| compound | space group | case | theory | remark | result | experiment |
|---|---|---|---|---|---|---|
| HfZrTi4N6 | C2/m | - | LDA | - | density of states within about 0.4 eV of the Fermi energy 0.403 states/eV per atom | - |
| polarite (PdBi) | - | - | r²SCAN | - | density of states within about 0.4 eV of the Fermi energy 0.440 states/eV per atom | - |
| V2H | I4_1/amd | (001)-plane biaxial strain: -3% | r²SCAN | - | density of states within about 0.4 eV of the Fermi energy 0.656 states/eV per atom; ⟨σ_∥⟩ (tension positive) -13.26 GPa | - |
| Ruddlesden–Popper Sr3V2O7 | I4/mmm | - | LAK | doubtful | density of states within about 0.4 eV of the Fermi energy 0.280 states/eV per atom; spin polarisation in the vicinity of the Fermi level 99.10 % | - |
| RuCo4Si10 | R-3m | +3% uniaxial strain along [0001], other dimensions held | LAK | - | density of states within about 0.4 eV of the Fermi energy 0.338 states/eV per atom | - |
| CaHfCo5Ni5 | Cmm2 | - | SCAN | - | density of states within about 0.4 eV of the Fermi energy 0.887 states/eV per atom; spin polarisation in the vicinity of the Fermi level -60.55 %; maximum spin magnetic moment on a single atom 1.736 μB | - |
| WSiC2 | Cm | (001)-plane biaxial strain: -2.4% | GGA-PBE | - | density of states within about 0.4 eV of the Fermi energy 0.332 states/eV per atom | - |
| ZrSi5C3Ge3 | P3m1 | - | r²SCAN | - | density of states within about 0.4 eV of the Fermi energy 0.203 states/eV per atom | - |
| Co2SiO4 | Fd-3m | -0.5% biaxial strain in the (001) plane | GGA-PBE | - | density of states within about 0.4 eV of the Fermi energy 0.593 states/eV per atom; spin polarisation in the vicinity of the Fermi level -97.78 %; maximum spin magnetic moment on a single atom 2.592 μB; E_strained − E_unstrained 0.557 meV per atom; ⟨σ_∥⟩ (tension positive) -1.622 GPa | unstrained Co2SiO4 (Pnma): ordered moment = 3.35 μB (single crystal, for Co, Co2 site (4c), neutron diffraction) |
| CrZr2Ta3N6 | P3m1 | fixed Ta3Mo2CrN6 cell | GGA-PBEsol | - | density of states within about 0.4 eV of the Fermi energy 0.410 states/eV per atom | - |
| Mn2LiTe4 | Fd-3m | in the ferromagnetic phase | r²SCAN | - | density of states within about 0.4 eV of the Fermi energy 0.384 states/eV per atom; maximum spin magnetic moment on a single atom 3.873 μB | - |
| NbMoSe2Te2 | Pm | - | GGA-PBE | - | density of states within about 0.4 eV of the Fermi energy 0.430 states/eV per atom | - |
| Ni5Co3B4 | Amm2 | under 8 GPa pressure | GGA-PBEsol | - | density of states within about 0.4 eV of the Fermi energy 0.899 states/eV per atom; spin polarisation in the vicinity of the Fermi level -16.84 %; maximum spin magnetic moment on a single atom 0.480 μB | - |
| Ir3RuO8 | C2/m | - | LDA | - | density of states within about 0.4 eV of the Fermi energy 0.452 states/eV per atom | - |
| spinel Cr2NiO4 | Fd-3m | (001)-plane biaxial strain: +3% | optB88-vdW | - | density of states within about 0.4 eV of the Fermi energy 0.477 states/eV per atom; spin polarisation in the vicinity of the Fermi level 99.27 %; maximum spin magnetic moment on a single atom 2.645 μB | unstrained Cr2NiO4 (Fddd): ordered moment = 1.83 μB (for Ni, 2 K, neutron powder diffraction) |
| Mo3WHf2N6 | P3m1 | uniaxial [0001] strain of +1.6% | r2SCAN+rVV10 | - | density of states within about 0.4 eV of the Fermi energy 0.386 states/eV per atom | - |
| Sn2SSeTe2 | Cm | on the lattice of Mo2SSeTe2 | LDA | - | density of states within about 0.4 eV of the Fermi energy 0.509 states/eV per atom | - |
| NbTaN2 | Fdd2 | - | GGA-PBEsol | - | density of states within about 0.4 eV of the Fermi energy 0.185 states/eV per atom; ΔE vs. Pmma order -0.719 meV per atom | - |
| TiMo2ReTe8 | P-6m2 | - | optB88-vdW | - | density of states within about 0.4 eV of the Fermi energy 0.415 states/eV per atom | - |
| cubic Ti2CuS4 | - | (001)-plane biaxial strain: +1% | GFN1-xTB (tight binding) | - | density of states within about 0.4 eV of the Fermi energy 1.021 states/eV per atom; E_strained − E_unstrained 1.248 meV per atom; ⟨σ_∥⟩ (tension positive) 1.030 GPa | - |
| Na8InHg3Pb4 | P-6m2 | +3% biaxial strain in the (0001) plane | PBEsol+D3(BJ) | - | density of states within about 0.4 eV of the Fermi energy 0.342 states/eV per atom | - |
| Al2NiCo | Pmmm | - | GGA-PBE | - | density of states within about 0.4 eV of the Fermi energy 0.483 states/eV per atom; spin polarisation in the vicinity of the Fermi level 11.81 %; maximum spin magnetic moment on a single atom 0.530 μB; ΔE vs. P2/m order -2.606 meV per atom | - |
| RhIr3O8 | Cmmm | - | GGA-PBE | - | density of states within about 0.4 eV of the Fermi energy 0.492 states/eV per atom | - |
| SnMo6S8 | R-3 | +1.6% biaxial strain parallel to (10-10), zero out-of-plane strain | GGA-PBE | doubtful | density of states within about 0.4 eV of the Fermi energy 0.479 states/eV per atom | - |
| YBi2 | Cmce | - | PW91 | - | density of states within about 0.4 eV of the Fermi energy 0.415 states/eV per atom | - |
| Ga3Al3N5As | Cm | +2% biaxial strain in the (001) plane | GGA-PBE | - | density of states within about 0.4 eV of the Fermi energy 0.043 states/eV per atom; E_strained − E_unstrained 8.473 meV per atom; ⟨σ_∥⟩ (tension positive) 5.229 GPa | - |
| Re2Hf | P6_3/mmc | - | GGA-PBEsol | - | density of states within about 0.4 eV of the Fermi energy 0.853 states/eV per atom | - |
| Cr3Ta3C4 | P3m1 | - | GGA-PBEsol | - | density of states within about 0.4 eV of the Fermi energy 0.633 states/eV per atom; spin polarisation in the vicinity of the Fermi level 21.28 %; maximum spin magnetic moment on a single atom 1.494 μB | - |
| Ta5NbC6 | C2/m | -0.8% uniaxial strain along [100] | GGA-PBEsol | - | density of states within about 0.4 eV of the Fermi energy 0.311 states/eV per atom; E_strained − E_unstrained 1.150 meV per atom; applied uniaxial stress (σ > 0 for tension) -3.877 GPa | - |
| Ga4GeTe8 | C2/m | - | PBE+D3(BJ) | - | density of states within about 0.4 eV of the Fermi energy 0.250 states/eV per atom | - |
| Ta8C5 | R-3m | - | LDA | - | density of states within about 0.4 eV of the Fermi energy 0.432 states/eV per atom | - |
| Al2TiBi3O9 | P4/mmm | under 4 GPa pressure | r²SCAN | - | density of states within about 0.4 eV of the Fermi energy 0.182 states/eV per atom | - |